Calculated properties

The (100) surface of RuNiSi2 [P21] (9.1 Å film) was studied in WC (remark: doubtful: it includes the strain energy of another functional's geometry), where its surface energy equals 2.73 J/m².
the Zn2MgTe3 (11-20) surface [#156] (4.4 Å thick film) was studied in PBE, where its electron affinity equals 3.08 eV.
Si5C3 [#215] was studied in PBEsol, where its bulk modulus equals 165 GPa.
Within PBE0@PBE, MoW3S8 [#187] is found to have a computed widest gap near the Fermi level of 2.028 eV and a computed gap between filled and empty levels of 2.028 eV. Measurements on Mo0.25W0.75S2 (alloy, P63/mmc) find an optical gap of 1.9 eV (1 layer, reflectance contrast at room temperature).
Within MACE-MPA-0 (machine-learned potential), Rb5CsO2Br2 [#139] is found to have a volume of 35.2 Å³ per atom.
the wurtzite gallium monoarsenide (10-10) surface (13.9 Å thick film) was studied in HSE06@PBE, where its electron affinity equals 3.75 eV. When GaAs (F-43m) is measured, the electron affinity is 4.07 eV (300 K).
A (100) film of PdHf2 (roughly 8 Å in thickness, outermost Pd sites occupied by Hg) was studied in PBE, where its work function equals 2.69 eV.
Neutral V_O (next to 1 Ge and 2 Sn) in SnGeO4 [#65] (periodic cell with 24 atoms) was studied in PBEsol, where its mean outward shift of the defect site's first shell of neighbours equals -0.099 Å and its largest shift of a host atom equals 0.198 Å.
the AlCu2Ag2 (11-20) surface [#160] (4.2 Å thick film) was studied in PBEsol, where its surface energy equals 1.34 J/m².
Within PBEsol, the (110) surface of PdSn4 [Ccce] (8.6 Å film) is found to have a surface energy of 0.67 J/m².
Within PBE+D3(BJ), Al4Se3S [#156] is found to have a computed widest gap near the Fermi level of 1.157 eV and a computed gap between filled and empty levels of 1.157 eV.
Within rev-vdW-DF2, Br substituting for Te (site 3 of 3) in WMoSeTe3 [P3m1] (1 in 12) is found to have a lattice constant a of 3.455 Å, a lattice constant c of 13.90 Å, a mean distance from the doped site to its 3 nearest neighbours of 2.643 Å and a change in volume per atom of -0.624 %.